Computed values

* SnSb₂Se₂Te₂ (R3m), uniaxial strain ε = +2% along [1-100]: rev-vdW-DF2 c 39.85 angstrom, mass density 6.147 g/cm^3, ⟨dNN⟩ 2.937 angstrom, shortest bond length from Se to its first coordination sphere 2.840 angstrom, maximum first-shell Se–neighbour separation r_max 3.246 angstrom, average strain perpendicular to the loading direction -0.664 %
* delafossite copper indium oxide, +0.8% biaxial strain parallel to (11-20): PBEsol c 17.45 angstrom, mass density 6.331 g/cm^3, ⟨dNN⟩ 1.923 angstrom, shortest bond length from In to its first coordination sphere 2.188 angstrom, maximum first-shell In–neighbour separation r_max 2.201 angstrom, εzz (z normal to the (11-20) plane) -0.809 % [measured: unstrained CuInO2 (R-3m): a = 3.292, c = 17.388 Å (diffraction)]
* VTiHf₂N₄ (P4mm), uniaxial strain ε = -2.4% along [100]: r²SCAN c 8.811 angstrom, mass density 10.21 g/cm^3, ⟨dNN⟩ 2.077 angstrom, shortest bond length from Ti to its first coordination sphere 1.984 angstrom, maximum first-shell Ti–neighbour separation r_max 2.367 angstrom, average strain perpendicular to the loading direction 0.642 %
* PbSnGe₂ (P-4m2), uniaxial strain ε = +0.75% along [100]: PBE c 6.312 angstrom, mass density 6.149 g/cm^3, ⟨dNN⟩ 2.728 angstrom, shortest bond length from Sn to its first coordination sphere 2.712 angstrom, maximum first-shell Sn–neighbour separation r_max 2.718 angstrom, average strain perpendicular to the loading direction -0.194 %
* NbZrBa₂O₆ (P4/mmm), uniaxial strain ε = +1% along [100]: PBE c 8.343 angstrom, mass density 6.295 g/cm^3, ⟨dNN⟩ 2.243 angstrom, shortest bond length from O to its first coordination sphere 2.036 angstrom, maximum first-shell O–neighbour separation r_max 2.136 angstrom, average strain perpendicular to the loading direction -0.231 %
* carborundum (SiC) (P6₃/mmc), uniaxial strain ε = +2% along [11-20]: PBE c 4.753 angstrom, mass density 3.862 g/cm^3, ⟨dNN⟩ 2.032 angstrom, shortest bond length from C to its first coordination sphere 2.032 angstrom, maximum first-shell C–neighbour separation r_max 2.060 angstrom, average strain perpendicular to the loading direction -0.228 % [measured: unstrained SiC (6H, P63mc): density 3.22 g/cm³ (ceramic, 298 K, hot-pressed SiC-N grade, minor sintering additives, about 0.6 wt% O)]
* Ag₂BaS₂ (P-3m1), +3% biaxial strain parallel to (10-10): PBEsol c 7.363 angstrom, mass density 5.813 g/cm^3, ⟨dNN⟩ 2.719 angstrom, shortest bond length from S to its first coordination sphere 2.617 angstrom, maximum first-shell S–neighbour separation r_max 2.672 angstrom, εzz (z normal to the (10-10) plane) -2.505 % [measured: unstrained Ag2BaS2 (P-3m1): a = 4.386, c = 7.194 Å (diffraction)]
* MgGa2GeN4 (I-4), -1.5% biaxial strain in the (110) plane: PBEsol c 8.962 angstrom, mass density 5.373 g/cm^3, ⟨dNN⟩ 1.905 angstrom, shortest bond length from Mg to its first coordination sphere 2.023 angstrom, maximum first-shell Mg–neighbour separation r_max 2.033 angstrom, εzz (z normal to the (110) plane) 0.920 %
* Li₂PNbS₆ (R3), uniaxial strain ε = +2% along [1-100]: PBE+D3(BJ) c 17.81 angstrom, mass density 2.787 g/cm^3, ⟨dNN⟩ 2.173 angstrom, shortest bond length from Li to its first coordination sphere 2.398 angstrom, maximum first-shell Li–neighbour separation r_max 2.442 angstrom, average strain perpendicular to the loading direction -0.465 %
* MgHg₄SeTe₄ (I-4), uniaxial strain ε = -1.5% along [110]: PBE c 6.598 angstrom, mass density 6.744 g/cm^3, ⟨dNN⟩ 2.772 angstrom, shortest bond length from Mg to its first coordination sphere 2.809 angstrom, maximum first-shell Mg–neighbour separation r_max 2.813 angstrom, average strain perpendicular to the loading direction 0.566 %
* hafnium orthosilicate (HfSiO₄) (Cmmm), 3 GPa: PBEsol c 2.947 angstrom, mass density 7.398 g/cm^3, ⟨dNN⟩ 1.848 angstrom [measured: HfSiO4 (tetragonal, I41/amd) at ambient pressure: density 7 g/cm³ (298 K)]
* CdMgSSe (R3m), uniaxial strain ε = +0.75% along [11-20]: PBEsol c 20.24 angstrom, mass density 4.047 g/cm^3, ⟨dNN⟩ 2.494 angstrom, shortest bond length from S to its first coordination sphere 2.440 angstrom, maximum first-shell S–neighbour separation r_max 2.545 angstrom, average strain perpendicular to the loading direction -0.275 %
* PdCo₃Si₄ (R3), -2% biaxial strain parallel to (10-10): PBEsol c 7.717 angstrom, mass density 7.377 g/cm^3, ⟨dNN⟩ 2.313 angstrom, shortest bond length from Si to its first coordination sphere 2.293 angstrom, maximum first-shell Si–neighbour separation r_max 2.915 angstrom, εzz (z normal to the (10-10) plane) 1.976 %
* Os₄GeSi₃ (R3), +3% biaxial strain parallel to (11-20): PBEsol c 8.616 angstrom, mass density 13.39 g/cm^3, ⟨dNN⟩ 2.395 angstrom, shortest bond length from Os to its first coordination sphere 2.375 angstrom, maximum first-shell Os–neighbour separation r_max 3.046 angstrom, εzz (z normal to the (11-20) plane) -2.055 %
* Al₂RhTi (R-3m): PBE (remark: doubtful) c 25.72 angstrom
* beta-dimolybdenum nitride, uniaxial strain ε = +0.75% along [100]: PBEsol c 7.979 angstrom, mass density 9.644 g/cm^3, ⟨dNN⟩ 2.073 angstrom, shortest bond length from N to its first coordination sphere 2.068 angstrom, maximum first-shell N–neighbour separation r_max 2.121 angstrom, average strain perpendicular to the loading direction -0.047 % [measured: unstrained Mo2N (tetragonal, I41/amd): a = 4.21, c = 8.06 Å; unstrained Mo2N (β, tetragonal, I41/amd): density 9.3 g/cm³]
* wurtzite boron nitride, -3% biaxial strain parallel to (10-10): PBEsol c 4.079 angstrom, mass density 3.695 g/cm^3, ⟨dNN⟩ 1.530 angstrom, shortest bond length from N to its first coordination sphere 1.530 angstrom, maximum first-shell N–neighbour separation r_max 1.555 angstrom, εzz (z normal to the (10-10) plane) 0.690 % [measured: unstrained BN (wurtzite, P63mc): a = 2.553, c = 4.228 Å (XRD), density 3.48 g/cm³ (300 K)]
* wurtzite GaAs (P63mc), +2% biaxial strain in the (10-10) plane: PBEsol c 6.706 angstrom, mass density 5.153 g/cm^3, ⟨dNN⟩ 2.454 angstrom, shortest bond length from Ga to its first coordination sphere 2.454 angstrom, maximum first-shell Ga–neighbour separation r_max 2.497 angstrom, εzz (z normal to the (10-10) plane) -1.054 % [measured: unstrained GaAs (F-43m): density 5.32 g/cm³ (semi-insulating); unstrained GaAs (P63mc): a = 3.989, c = 6.564 Å (powder)]
* zirconium silicon telluride (ZrSiTe) (P4/nmm), +0.5% biaxial strain parallel to (100): PBE+D3(BJ) c 8.961 angstrom, mass density 6.617 g/cm^3, ⟨dNN⟩ 2.777 angstrom, shortest bond length from Zr to its first coordination sphere 2.800 angstrom, maximum first-shell Zr–neighbour separation r_max 2.901 angstrom, εzz (z normal to the (100) plane) -0.288 % [measured: unstrained ZrSiTe (PbFCl type, P4/nmm): a = 3.69, c = 9.56 Å (X-ray diffraction); unstrained ZrSiTe (tetragonal, P4/nmm): density 6.309 g/cm³ (X-ray density from lattice parameters)]
* 1T-TiTe2 (P-3m1): PBE (remark: doubtful) c 6.782 angstrom [measured: c = 6.513 Å (CdI2 type)]
* Al₅ZnCu₃Mn₃ (P4mm), uniaxial strain ε = -1.6% along [100]: PBEsol c 20.11 angstrom, mass density 6.072 g/cm^3, ⟨dNN⟩ 2.557 angstrom, shortest bond length from Mn to its first coordination sphere 2.544 angstrom, maximum first-shell Mn–neighbour separation r_max 2.767 angstrom, average strain perpendicular to the loading direction 0.655 %
* Hf4TiCN4 (R3m), -4.5% biaxial strain in the (10-10) plane: PBE c 37.17 angstrom, mass density 12.77 g/cm^3, ⟨dNN⟩ 2.178 angstrom, shortest bond length from Hf to its first coordination sphere 2.166 angstrom, maximum first-shell Hf–neighbour separation r_max 2.324 angstrom, εzz (z normal to the (10-10) plane) 3.370 %
* SnMg₂SiN₄ (I-4), +1.5% biaxial strain parallel to (100): PBE c 9.023 angstrom, mass density 4.125 g/cm^3, ⟨dNN⟩ 1.904 angstrom, shortest bond length from Si to its first coordination sphere 1.781 angstrom, maximum first-shell Si–neighbour separation r_max 1.782 angstrom, εzz (z normal to the (100) plane) -1.546 %
* Li2Pt (P6/mmm): PBEsol c 2.647 angstrom, mass density 8.819 g/cm^3, ⟨dNN⟩ 2.477 angstrom [measured: a = 4.186, c = 2.661 Å (diffraction)]
* Zr₂CSi (R-3m), 2 GPa: PBE c 19.98 angstrom, mass density 5.799 g/cm^3, ⟨dNN⟩ 2.433 angstrom
* WMo3S6Se2 (P-6m2), +0.75% uniaxial strain along [11-20]: PBE+D3(BJ) c 24.44 angstrom, mass density 6.338 g/cm^3, ⟨dNN⟩ 2.432 angstrom, shortest bond length from S to its first coordination sphere 2.404 angstrom, maximum first-shell S–neighbour separation r_max 2.411 angstrom, average strain perpendicular to the loading direction -0.138 %
* TiNbN₂ (P4/mmm), -2% biaxial strain parallel to (100): PBEsol c 4.218 angstrom, mass density 7.227 g/cm^3, ⟨dNN⟩ 2.109 angstrom, shortest bond length from N to its first coordination sphere 2.109 angstrom, maximum first-shell N–neighbour separation r_max 2.145 angstrom, εzz (z normal to the (100) plane) 1.635 %
* LiFeP (P4/nmm), +3% uniaxial strain along [110]: PBEsol (remark: doubtful) c 5.808 angstrom [measured: unstrained LiFeP (P4/nmm): c = 6.041 Å (single crystal)]
* Zn4GeSiO8 (I-4), +4.5% uniaxial strain along [100]: PBEsol c 6.437 angstrom, mass density 4.932 g/cm^3, ⟨dNN⟩ 1.781 angstrom, shortest bond length from Ge to its first coordination sphere 1.764 angstrom, maximum first-shell Ge–neighbour separation r_max 1.766 angstrom, average strain perpendicular to the loading direction -1.910 %
* RhCo4Ag (P-6), +3% biaxial strain in the (10-10) plane: PBE c 4.313 angstrom, mass density 9.367 g/cm^3, ⟨dNN⟩ 2.525 angstrom, shortest bond length from Rh to its first coordination sphere 2.558 angstrom, maximum first-shell Rh–neighbour separation r_max 2.715 angstrom, εzz (z normal to the (10-10) plane) -2.339 %
* Cd₄SeTe₃ (P-4m2): PBEsol (remark: doubtful) c 12.70 angstrom
* Ge₂SiN₄ (I-42d), uniaxial strain ε = +1.5% along [100]: PBE c 6.626 angstrom, mass density 4.945 g/cm^3, ⟨dNN⟩ 1.785 angstrom, shortest bond length from Ge to its first coordination sphere 1.866 angstrom, maximum first-shell Ge–neighbour separation r_max 1.870 angstrom, average strain perpendicular to the loading direction -0.525 %